crystal, space group, method, result
cesium lithium gold sulfide (CsLi2Au3S3), Pmma, r2SCAN+rVV10, computed lowest direct bandgap 2.04 eV
scandium titanium nickel silicide (Sc4TiNi2Si), Ima2, DFT (PBE), net magnetic moment μ 0.00 μB/atom
HfAuIn, F-43m, DFT (PBE), ρ_calc 11.97 g/cm³; signed distance to the hull of all other phases (positive above) -20 meV per atom; E_coh per atom 4.32 eV per atom
LuAl(BO3)2, R-3, DFT (PBE), ρ_calc 5.44 g/cm³; signed distance to the hull of all other phases (positive above) 9 meV per atom; E_coh per atom 6.76 eV per atom
tetragonal spinel cadmium manganite, -, "derived from a Pourbaix diagram (r2SCAN+U, with tabulated energies of ions and oxides)", maximum aqueous decomposition free energy per manganese atom between 0.6 and 1.5 V at pH 14 1.07 eV
lanthanum manganese germanide (LaMn2Ge2), I4/mmm, DFT (PBE), ρ_calc 6.87 g/cm³; signed distance to the hull of all other phases (positive above) -23 meV per atom; E_coh per atom 4.36 eV per atom; total DOS at the Fermi energy 0.59 per eV per atom
NaLiGeS3, Cc, r2SCAN+rVV10, formation energy -0.99 eV per atom
BaSiOS2, P212121, DFT (PBE), formation energy -1.99 eV per atom
yttrium copper oxide (Y2Cu3O6), C2/m, r2SCAN meta-GGA, average volume per atom 12.3 A^3/atom
ScBr2F, Immm, HSE06 hybrid DFT, computed lowest direct bandgap 4.23 eV
potassium arsenide (K3As7), P-1, r2SCAN meta-GGA, clamped-ion permittivity ε_∞ computed with the r2SCAN functional 5.32
niobium cobalt silicide (Nb3Co2Si), Fd-3m, r2SCAN meta-GGA, average volume per atom 14.4 A^3/atom